How well do first-principles methods describe BaVS3 (P63/mmc)?

Lattice constant a: calculated: GGA-PBEsol 6.585 Å | expt.: 6.719 Å (diffraction)
Volume: calculated: LDA 20.11 Å³/atom; SevenNet-l3i5 (machine-learned potential) 22.42 Å³/atom; PET-OMat-S (machine-learned potential) 22.43 Å³/atom; GGA-PBEsol 20.92 Å³/atom | expt.: 22.06 Å³/atom (diffraction); 21.97 Å³/atom (diffraction)
Lattice constant c: calculated: GGA-PBEsol 5.572 Å | expt.: 5.619 Å (diffraction)
Density: calculated: GGA-PBEsol 4.515 g/cm³ | expt.: 4.28 g/cm³ (hexagonal, X-ray diffraction)